Calculated properties

rVV10+SOC predicts that ordered Zn0.5Cd0.5Se (space group P-4m2, tetragonal) has a volume of 26.7 Å³/atom.

DFT-r2SCAN predicts that Zn2SiTe4 (space group I-42m) has a volume of 30.5 Å³/atom.

mBEEF predicts that Cl2 Hg3 Te2 (space group I213, cubic) has a volume of 32.5 Å³/atom. In experiments on it, the volume is 29.01 Å³/atom (diffraction).

PET-OMat-S (machine-learned potential) gives Ag3 Ga1 (space group Pm-3m, cubic) (-0.8% biaxial strain in the (111) plane) a volume of 17.4 Å³/atom.

rev-vdW-DF2 predicts that Ag1 Au3 Cs4 (space group Pmm2, orthorhombic) has a volume of 41.1 Å³/atom.

OFR2 gives Al3 Ni5 (space group Cmmm, orthorhombic) (+1% biaxial strain in the (100) plane) a volume of 11.3 Å³/atom.

PET-OMAD-S+D3(BJ) (machine-learned potential) gives As1 Li1 O4 Zn1 (space group I-4, tetragonal) a volume of 12.6 Å³/atom.

DFT (LDA) predicts that Ba1 Bi2 O4 (space group C2/m, monoclinic) (+1.2% biaxial strain in the (100) plane) has a volume of 18.0 Å³/atom.

DFT-PBEsol gives Zn2Sn2PAs3 (space group C2) a volume of 24.3 Å³/atom.

DFT (LDA) predicts that ordered Ba0.25Ca0.75Se (space group P4/mmm, tetragonal) has a volume of 27.3 Å³/atom.

DFT-r2SCAN gives Cu1 Rh2 Ta1 (space group P4/mmm, tetragonal) a volume of 14.0 Å³/atom.

DFT-PBEsol predicts that ordered GaAs0.25Sb0.75 (space group Pmm2, orthorhombic) has a volume of 27.0 Å³/atom.